First-principles data

formula; space group; case; theory; remark; result; measured
tetragonal YSc3Pd4; No. 123; -; r2SCAN; -; electrical resistivity at 300 K 14 μΩ cm; -
monoclinic Na2Cu2ZrTe4; No. 12; -; r2SCAN; -; "density ρ 5.531 g/cm^3; average nearest-neighbor distance ⟨d_NN⟩ 2.780 angstrom; length of lattice vector a 15.30 angstrom; lattice parameter b 4.122 angstrom; c 8.015 angstrom; lattice parameter β (conventional cell) 113.1 °"; -
HfZr3C4; Pm-3m; on the lattice of HfNb3C4; PBEsol; -; computed energy band gap 0.0 eV; -
trigonal Ge4PbC3; No. 156; -; GFN1-xTB (tight binding); without LO-TO splitting; top zone-centre optical mode 867 1/cm; -
cubic ZrFe4Au; No. 216; -; r2SCAN; -; lowest zone-center optical phonon frequency (negative if imaginary) 116.3 1/cm; -
rhombohedral NaNbO2; No. 160; -; PBEsol; -; highest Γ-point phonon frequency of the simulation cell 628.9 1/cm; -
orthorhombic Bi4Se3O4; No. 38; under biaxial strain of -1.2% in the (010) plane; r2SCAN; -; "strain energy E_s 2.136 meV per atom; average in-plane normal stress (+ tensile, − compressive) -1.457 GPa"; -
rhombohedral AgInTe2 (silver indium telluride); No. 160; -; vdW-DF-cx; without LO-TO splitting; top zone-centre optical mode 184 1/cm; AgInTe2 (I-42d): highest zone-centre phonon 168 cm⁻¹ (far-infrared reflectivity)
CdO; F-43m; -; r2SCAN; -; "length of lattice vector a 5.094 angstrom; density ρ 6.452 g/cm^3; average nearest-neighbor distance ⟨d_NN⟩ 2.206 angstrom; minimum nearest-neighbour distance for Cd 2.206 angstrom"; CdO (rock-salt, Fm-3m): density 8.15 g/cm³
trigonal WMoS3Se; No. 156; under 4 GPa; DD-r2SCANH; -; computed energy band gap 1.0 eV; -
SrSn4SeS4; Imm2; -; PET-OMAD-S (machine-learned potential); -; E_f -0.8 eV/atom; -
triclinic Hf2Te2Se5S3; No. 1; -; rVV10; -; average volume per atom 26 A^3/atom; -
rhombohedral Hg4SiGe3; No. 160; -; LDA; -; average volume per atom 25 A^3/atom; -
tetragonal CaAu2Sn2; No. 139; -; r2SCAN; -; average volume per atom 25 A^3/atom; -
tetragonal CsKPdH2; No. 107; -; PET-MAD-S 1.6 (machine-learned potential); -; E_f -0.3 eV/atom; -
tetragonal BaMg4Ge3; No. 123; -; LDA; -; electronic DOS in a window of about ±0.2 eV centered on the Fermi energy 0.184 states/eV per atom; -
SrCaGe; F-43m; -; PET-OMat-S (machine-learned potential); -; bulk modulus 31 GPa; -
orthorhombic Cu2HgSiSe2Te2; No. 42; -; r2SCAN; -; average volume per atom 25 A^3/atom; -
tetragonal HgBe4S5; No. 119; -3% strain along [110], no Poisson relaxation; HSE06; -; computed energy band gap 3.1 eV; -
cubic Sc3AlN4; No. 221; under 6 GPa; HSE06; -; "length of lattice vector a 4.373 angstrom; density ρ 4.325 g/cm^3; average nearest-neighbor distance ⟨d_NN⟩ 2.187 angstrom; min. N–1NN distance 2.187 angstrom; longest N–neighbour distance in the first coordination sphere 2.187 angstrom; relative volume variation -2.515 %"; -
monoclinic NaAuC2; No. 12; -; r2SCAN; -; computed energy band gap 1.3 eV; -
tetragonal YPdZnGe2; No. 119; -; r2SCAN; -; average volume per atom 18 A^3/atom; -
cubic Ti2RuRh; No. 225; -; PET-OMat-S (machine-learned potential); -; E_f -0.7 eV/atom; -
tetragonal TaF4 (tantalum tetrafluoride); No. 139; under biaxial strain of -3% in the (001) plane; rVV10; without LO-TO splitting; top zone-centre optical mode 628 1/cm; -